Calculated properties

HSE06 gives a neutral Hg-on-Zn antisite (site 2 of 5) in Hg3Zn5S4Se4 (Pm) (32 atoms per supercell) a calculated widest gap near the Fermi level of 1.362 eV and a calculated gap between filled and empty levels of 1.362 eV.
HSE06+D3(BJ) predicts that HgI2Cl (P1) has a calculated widest gap near the Fermi level of 2.750 eV and a calculated gap between filled and empty levels of 2.750 eV.
HSE06 gives a Cd-on-Na substitution (site 1 of 2) in weberite-type Na2NiGaF7 (1 out of 8) (remark: not the ground state; doubtful: the moment doesn't fit the electron count, so bands are partly filled on this k-mesh) a calculated widest gap near the Fermi level of 4.020 eV, a calculated gap between filled and empty levels of 0.000 eV, a net spin moment of the cell of 8 μB and a largest spin moment on one atom of 1.795 μB.
DD-r2SCANH gives SrScPO (Pmc2_1) a calculated widest gap near the Fermi level of 2.681 eV and a calculated gap between filled and empty levels of 2.681 eV.
HSE06 gives an In-on-Zn substitution in RbAgZnSe2 (C2/m) (1 out of 6) a calculated widest gap near the Fermi level of 1.725 eV and a calculated gap between filled and empty levels of 0.000 eV.
PBEsol predicts that a Ti-on-Sc substitution (site 1 of 3) in Sc3In3AlN7 (R3m) (1 out of 9) has a calculated widest gap near the Fermi level of 0.834 eV and a calculated gap between filled and empty levels of 0.000 eV.
mBJ predicts that a Ge-on-C substitution in CsPbCO3F (P-6m2) (1 out of 6) (remark: doubtful: the cell's symmetry or starting geometry may have kept it from a lower structure) has a calculated widest gap near the Fermi level of 5.165 eV and a calculated gap between filled and empty levels of 5.165 eV. As measured, undoped CsPbCO3F (P-6m2) has a band gap of 4.1 eV (experimental value quoted from Tran et al. 2014).
r2SCAN+SOC predicts that Ge substituting for In (site 2 of 3) in In3GaAl2As6 (Cm) (1 in 9) has a calculated widest gap near the Fermi level of 0.586 eV and a calculated gap between filled and empty levels of 0.000 eV.
DD-r2SCANH predicts that Ge2Si3 (I-4m2) has a calculated widest gap near the Fermi level of 0.968 eV and a calculated gap between filled and empty levels of 0.968 eV.
r2SCANh predicts that BaPb2S3 (P-3m1) has a calculated widest gap near the Fermi level of 1.993 eV and a calculated gap between filled and empty levels of 1.993 eV.
r²SCAN predicts that a Cs-on-K substitution in K2H2FeOF5 (C2/c) (1 out of 8) has a calculated widest gap near the Fermi level of 2.533 eV and a calculated gap between filled and empty levels of 2.533 eV.
HISS gives S substituting for Br in NbBr2I2 (Immm) (1 in 12) a calculated widest gap near the Fermi level of 1.936 eV, a calculated gap between filled and empty levels of 1.936 eV, a net spin moment of the cell of 1 μB and a largest spin moment on one atom of 0.695 μB.
HSE06 gives a Sb-on-Bi substitution (3-fold site) in HP-bismuth sesquioxide (P31c) (1 out of 16) (remark: doubtful: the cells may differ in a second way, such as a distortion that only some of them made, so their differences needn't come from the stated change) a calculated widest gap near the Fermi level of 3.104 eV and a calculated gap between filled and empty levels of 3.104 eV. In experiments on undoped Bi2O3 (P21/c), the band gap is 2.8 eV (approximate).
HSE06 gives InGa5AlSb7 (Cm) (near pair) a calculated widest gap near the Fermi level of 0.750 eV, a calculated gap between filled and empty levels of 0.750 eV and an interaction energy of the pair (negative for attraction) of -0.019 eV.
HSE06 predicts that Sb substituting for As (site 1 of 2) in Ga3P2As (R3) (1 in 4) has a calculated widest gap near the Fermi level of 1.619 eV and a calculated gap between filled and empty levels of 1.619 eV.
r2SCANh predicts that Mn substituting for Ag (site 1 of 2) in BeAg2SiSe4 (I-4) (25% Mn) (remark: doubtful: the moment doesn't fit the electron count, so bands are partly filled on this k-mesh) has a calculated widest gap near the Fermi level of 1.828 eV, a calculated gap between filled and empty levels of 0.000 eV, a net spin moment of the cell of 4.25 μB and a largest spin moment on one atom of 4.228 μB.